Simulation summary

| Formula | Symmetry | System | experiment | Theory | Result |
|---|---|---|---|---|---|
| chalcopyrite CdSnP2 | - | - | Debye temperature 264 K (chalcopyrite) | LAK | longitudinal elastic wave velocity 4.78 km s⁻¹; transverse sound speed cT 2.65 km s⁻¹; TD 291 K |
| cubic VN | - | - | Debye temperature 527 K (NaCl type, 298 K, diffraction, X-ray Debye-Waller factors) | revPBE | longitudinal elastic wave velocity 8.77 km s⁻¹; transverse sound speed cT 4.91 km s⁻¹; TD 783 K |
| orpiment (As2S3) | - | - | As2S3 (amorphous): longitudinal speed of sound 2.6 km/s (298 K), transverse speed of sound 1.49 km/s (290 K), Debye temperature 450 K (calorimetric, glass, from Cp-T curves up to Tg, ±50 K, heat capacity curves) | rVV10 | longitudinal elastic wave velocity 3.43 km s⁻¹; transverse sound speed cT 1.96 km s⁻¹; TD 211 K |
| platinum telluride PtTe | R-3m, No. 166 | - | - | revPBE+D3 | longitudinal elastic wave velocity 3.34 km s⁻¹; transverse sound speed cT 1.66 km s⁻¹; TD 191 K |
| PdGa | P213 | - | - | revTPSS | longitudinal elastic wave velocity 4.95 km s⁻¹; transverse sound speed cT 2.49 km s⁻¹; TD 341 K |
| alpha-Al2O3 | R-3c | - | longitudinal speed of sound 10.86 km/s (sapphire), transverse speed of sound 6.402 km/s (295 K, Voigt-Reuss-Hill average of measured elastic constants), Debye temperature 1030 K (corundum, 298 K, from elastic constants, from room-temperature elastic moduli) | optB88-vdW | longitudinal elastic wave velocity 10.7 km s⁻¹; transverse sound speed cT 6.25 km s⁻¹; TD 1002 K |
| corundum-type V2O3 | R-3c, No. 167 | - | longitudinal speed of sound 7.517 km/s (α-Al2O3 type (trigonal), single crystal, 273 K, Hill average, ultrasonic pulse), transverse speed of sound 4.058 km/s (α-Al2O3 type (trigonal), single crystal, 273 K, Hill average, ultrasonic pulse), Debye temperature 625.2 K (α-Al2O3 type (trigonal), single crystal, 298 K, from elastic constants, from Hill average moduli, ultrasonic pulse) | r2SCAN+U | longitudinal elastic wave velocity 8.40 km s⁻¹; transverse sound speed cT 4.46 km s⁻¹; TD 684 K |
| CsCl-type PdIn | - | - | - | RPBE | longitudinal elastic wave velocity 3.62 km s⁻¹; transverse sound speed cT 1.59 km s⁻¹; TD 199 K |
| hcp Tc | P63/mmc | - | longitudinal speed of sound 6220 m/s, or 6.22 km/s (hcp, polycrystal, 298 K), transverse speed of sound 3270 m/s (hcp, polycrystal, 298 K), Debye temperature 411 K (A3) | rev-vdW-DF2 | longitudinal elastic wave velocity 6.63 km s⁻¹; transverse sound speed cT 3.54 km s⁻¹; TD 485 K |
| Eu | Im-3m, No. 229 | - | Eu (bcc, Im-3m): Debye temperature 127 K | RPBE | longitudinal elastic wave velocity 2.03 km s⁻¹; transverse sound speed cT 1.20 km s⁻¹; TD 106 K |
| NaCl-type SmTe | - | 4f electrons in the valence | Debye temperature 151 K (NaCl type, 298 K, diffraction, X-ray Debye-Waller factors) | PBEsol+U | longitudinal elastic wave velocity 3.22 km s⁻¹; transverse sound speed cT 1.91 km s⁻¹; TD 188 K |
| rock salt EuTe | - | - | Debye temperature 140 K (calorimetric, specific heat) | r2SCAN+D4 | longitudinal elastic wave velocity 3.26 km s⁻¹; transverse sound speed cT 1.98 km s⁻¹; TD 194 K |
| B1 LaN | - | - | Debye temperature 300 K (B1, calorimetric, computed per mole of metal atoms only, low-temperature specific heat) | PBE+D3 | longitudinal elastic wave velocity 5.62 km s⁻¹; transverse sound speed cT 3.17 km s⁻¹; TD 398 K |
| β-brass (CuZn) | Pm-3m, No. 221 | - | Debye temperature 299 K | BLYP | longitudinal elastic wave velocity 3.91 km s⁻¹; transverse sound speed cT 1.60 km s⁻¹; TD 176 K |
| AlB2-type CrB2 | P6/mmm, No. 191 | - | Debye temperature 726 K | LDA | longitudinal elastic wave velocity 9.64 km s⁻¹; transverse sound speed cT 5.53 km s⁻¹; TD 945 K |
| Rh | Fm-3m, No. 225 | - | longitudinal speed of sound 6194 m/s (fcc), Debye temperature 512 K (compiled low-temperature limit) | r²SCAN | longitudinal elastic wave velocity 6.32 km s⁻¹; TD 496 K |